| Formula | Symmetry | Case | Theory | Remark | Result | experiment |
|---|---|---|---|---|---|---|
| (110) CoNi4Al5 surface | P4/m, #83 | 18.3 Å thick film | EAM (force field) | - | surface energy per unit area 2.5 J/m2 | - |
| SnO2 | P63mc, #186 | freestanding sheet, 3-layer | r2SCAN+D3(BJ) | - | computed smallest direct gap 2.956 eV | bulk SnO2 (rutile, P42/mnm): band gap = 3.8 eV (powder, UV-vis-NIR diffuse reflectance) |
| (10-10) TiVC2 surface | R-3m, #166 | 4.3 Å thick film | r2SCAN meta-GGA | doubtful: it includes the strain energy of another functional's geometry | surface energy per unit area 4.1 J/m2 | - |
| BaSrZrTiO6 | Pmmm, #47 | - | DFT (PBEsol) | - | density 5.773 g/cm^3; mean nearest-neighbour (NN) spacing 2.156 Å; unit cell dimension a 4.067 Å; lattice parameter b 5.702 Å; lattice constant c 5.707 Å; average bond length from Ba to its 12 closest atoms 2.872 Å | - |